At the HISS+SOC level, NaCl-type HfC ((111) biaxial strain, ε = +3%) shows a DOS near EF (about ±0.2 eV) of 0.094 states/eV per atom, a strain energy of 39.47 meV per atom and a half-trace of the in-plane stress tensor (compression negative) of 16.31 GPa.
According to WC, Heusler FeCo2Si ((001) biaxial strain, ε = +2.25%) has a DOS near EF (about ±0.2 eV) of 1.149 states/eV per atom, a ⟨vF⟩ of 2.162 10⁵ m/s, a spin polarisation near the Fermi level of -66.59 % and a maximum atom-resolved spin moment of 2.747 μB. As measured, unstrained FeCo2Si (L2_1 full Heusler, Fm-3m) has an ordered moment of 2.6 μB (for Fe, 300 K, XMCD at L2).
At the WC level, HfSb2 (P4/nmm) shows a DOS near EF (about ±0.2 eV) of 0.377 states/eV per atom.
At the r2SCAN+SOC level, BaMgPd2Zn2 intermetallic (P-3m1) ((11-20) biaxial strain, ε = +0.5%) shows a DOS near EF (about ±0.2 eV) of 0.409 states/eV per atom, a strain energy of 0.203 meV per atom and a half-trace of the in-plane stress tensor (compression negative) of 0.350 GPa.
At the SCAN level, Ti4InGeC2 (P-6m2) shows a DOS near EF (about ±0.2 eV) of 0.386 states/eV per atom.
According to r2SCAN+rVV10, RuCoAl2 (Cmmm) has a DOS near EF (about ±0.2 eV) of 0.519 states/eV per atom.
At the MS1 level, Ti2TaRh intermetallic (P4/mmm) shows a DOS near EF (about ±0.2 eV) of 0.925 states/eV per atom and a ⟨vF⟩ of 3.437 10⁵ m/s.
According to PBEsol, the strontium cadmium oxide SrCdO2 (P4/mmm) (keeping the SrCuO2 lattice) has a DOS near EF (about ±0.2 eV) of 0.150 states/eV per atom.
According to LAK, Nb4Ta3Mo2 intermetallic (P-3m1) has a DOS near EF (about ±0.2 eV) of 0.996 states/eV per atom.
At the rSCAN level, TiSSe (P3m1) shows a DOS near EF (about ±0.2 eV) of 0.203 states/eV per atom.
At the r²SCAN level, Nb3Ru intermetallic (Fm-3m) shows a DOS near EF (about ±0.2 eV) of 0.539 states/eV per atom, a ⟨vF⟩ of 5.388 10⁵ m/s, an intraband plasma frequency ωp (isotropic average) of 5.868 eV, a bulk resistivity × MFP, directional mean of 9.809 10⁻¹⁶ Ω m² and an energy relative to the P4/mmm phase of 13.12 meV per atom.
According to MS-PBEl, PtRh2Cd intermetallic (Cmmm) has a DOS near EF (about ±0.2 eV) of 0.971 states/eV per atom and a ⟨vF⟩ of 4.168 10⁵ m/s.
At the HSE06 level, MgIr2Ga intermetallic (P4/mmm) ((100) biaxial strain, ε = +1.5%) shows a DOS near EF (about ±0.2 eV) of 0.210 states/eV per atom, a ⟨vF⟩ of 11.10 10⁵ m/s, a strain energy of 7.722 meV per atom and a half-trace of the in-plane stress tensor (compression negative) of 5.696 GPa.
According to optB86b-vdW, the molybdenum aluminum gallium antimonide Mo3AlGa2Sb3 (Fmm2) ((100) biaxial strain, ε = -1.6%) has a DOS near EF (about ±0.2 eV) of 0.135 states/eV per atom.
According to HISS, ordered Ta0.5Nb1.5Ni (Amm2) ((100) biaxial strain, ε = -0.8%) has a DOS near EF (about ±0.2 eV) of 0.599 states/eV per atom, a strain energy of 1.092 meV per atom and a half-trace of the in-plane stress tensor (compression negative) of -1.444 GPa.
At the HSE06 level, the strontium nickel arsenide SrNi2As2 (I4/mmm) ((100) biaxial strain, ε = -1.5%) shows a DOS near EF (about ±0.2 eV) of 0.355 states/eV per atom, a strain energy of 4.399 meV per atom and a half-trace of the in-plane stress tensor (compression negative) of -2.667 GPa.
According to PBEsol, rutile-type WO2 ((100) biaxial strain, ε = +0.5%) has a DOS near EF (about ±0.2 eV) of 0.257 states/eV per atom, an intraband plasma frequency ωp (isotropic average) of 4.241 eV, a bulk resistivity × MFP, directional mean of 15.93 10⁻¹⁶ Ω m², a strain energy of 0.649 meV per atom and a half-trace of the in-plane stress tensor (compression negative) of 1.880 GPa.
At the OFR2 level, SrYCd4 intermetallic (I-4m2) (keeping the SrYGa4 lattice) shows a DOS near EF (about ±0.2 eV) of 0.812 states/eV per atom.
According to r²SCAN, ZrNiAl-type RuScSi has a DOS near EF (about ±0.2 eV) of 0.219 states/eV per atom.
According to LDA, the lanthanum zirconium cobalt silicide LaZrCo2Si2 (P-3m1) ((0001) biaxial strain, ε = -3%) has a DOS near EF (about ±0.2 eV) of 0.933 states/eV per atom.
According to r²SCAN, Li3Pb intermetallic (Fm-3m) (pressurized to 3 GPa) has a DOS near EF (about ±0.2 eV) of 0.288 states/eV per atom and a ⟨vF⟩ of 9.101 10⁵ m/s.
According to PBEsol, MgGa intermetallic (Pm-3m) has a DOS near EF (about ±0.2 eV) of 0.352 states/eV per atom, a ⟨vF⟩ of 14.69 10⁵ m/s, an intraband plasma frequency ωp (isotropic average) of 10.67 eV and a bulk resistivity × MFP, directional mean of 6.634 10⁻¹⁶ Ω m².
At the HSE06 level, the tungsten copper selenide WCuSe2 (P63mc) shows a DOS near EF (about ±0.2 eV) of 0.286 states/eV per atom.
According to MS-B86bl, the barium manganese cobalt phosphide BaMnCoP2 (I-4m2) has a DOS near EF (about ±0.2 eV) of 0.544 states/eV per atom.
At the PBEsol level, W2TiAl intermetallic (P42/mmc) shows a DOS near EF (about ±0.2 eV) of 1.057 states/eV per atom, a Hill-averaged shear modulus GH of 91.22 GPa, an E_Hill of 239.7 GPa, an elastic stiffness coefficient c11 of 412.6 GPa, an elastic stiffness coefficient c12 of 113.3 GPa and an elastic stiffness coefficient c13 of 134.9 GPa.
According to HSE06, Au3InSnBi intermetallic (R3) (under +1.8% shear between [11-20] and [1-100]) has a DOS near EF (about ±0.2 eV) of 0.338 states/eV per atom, a strain energy of 0.142 meV per atom and a shear stress of 0.095 GPa.
At the SCAN+rVV10 level, TaHfWMo (P4mm) shows a DOS near EF (about ±0.2 eV) of 1.114 states/eV per atom and a ⟨vF⟩ of 5.061 10⁵ m/s.
At the BEEF-vdW level, the niobium tungsten hafnium carbide NbWHfC3 (P3m1) shows a DOS near EF (about ±0.2 eV) of 0.472 states/eV per atom.
At the SG4 level, the tungsten tantalum nitride W3TaN4 (Pm) shows a DOS near EF (about ±0.2 eV) of 0.564 states/eV per atom.
According to LDA, the hafnium zinc nitride Hf3ZnN (Pm-3m) has a DOS near EF (about ±0.2 eV) of 0.492 states/eV per atom.
At the r²SCAN level, Al2Cu2NiIrAg2 (P-4m2) shows a DOS near EF (about ±0.2 eV) of 0.338 states/eV per atom.
At the r²SCAN level, TaMo5 intermetallic (P4/mmm) shows a DOS near EF (about ±0.2 eV) of 0.522 states/eV per atom, an intraband plasma frequency ωp (isotropic average) of 7.250 eV, a Drude ħω_p (ab-plane component) of 7.375 eV, an unscreened plasma frequency along c of 6.994 eV, a bulk resistivity × MFP, directional mean of 8.007 10⁻¹⁶ Ω m² and a (ρλ)_ab of 7.955 10⁻¹⁶ Ω m².